First-principles data

Calculations on HfPtIn5 (P4/mmm) with r2SCAN+rVV10 yield a calculated band gap of 0.00 eV. With r²SCAN, we obtain for CrPd$_{6}$In (P4/mmm, No. 123) (+0.5% uniaxial strain along [100]) a calculated band gap of 0.00 eV. Calculations on Mg2ScNbO6 (Fm-3m) with HSE06 yield a calculated band gap of 2.45 eV. Calculations on Rb$_{3}$ReH$_{6}$ (Fm$\bar{3}$m, No. 225) with r2SCAN+SOC yield a calculated band gap of 0.00 eV. Measurements on unstrained Ti2AlC (MAX phase, P63/mmc) find a band gap of 0 eV (a metal, no gap). With r2SCAN+rVV10, we obtain for Ti$_{2}$AlC MAX phase (+1.5% biaxial strain in the (10-10) plane) a calculated band gap of 0.00 eV. Calculations on SiSSe (P21/c) (+2% uniaxial strain along [001], other dimensions held) with rMS-RPBEl yield a calculated band gap of 3.28 eV. Calculations on CaCd (Pnma) with HISS yield a calculated band gap of 0.00 eV. With r2SCAN+D3(BJ), we obtain for Sb$_{2}$Se$_{2}$Te (R$\bar{3}$m, No. 166) (at 0.5 GPa) a calculated band gap of 0.43 eV. Calculations on BeZnPb2As4 (P1) with HSE06 yield a calculated band gap of 0.00 eV. Measurements on unstrained Ag2GeS3 (Cmc21) find a band gap of 2.04 eV (powder, UV-vis diffuse reflectance). With HSE06, we obtain for Ag$_{2}$GeS$_{3}$ (Cc, No. 9) (+3% biaxial strain in the (001) plane) a calculated band gap of 1.43 eV. When unstrained ZrO2 (tetragonal, P42/nmc) is measured, the band gap is 5.8 eV. With HSE06, we obtain for t-ZrO$_{2}$ (+1.5% shear strain between [001] and [110]) a calculated band gap of 5.74 eV. With HSE06, we obtain for TiTa$_{2}$NiSi$_{4}$ (Pmm2, No. 25) (at 6 GPa) a calculated band gap of 0.00 eV.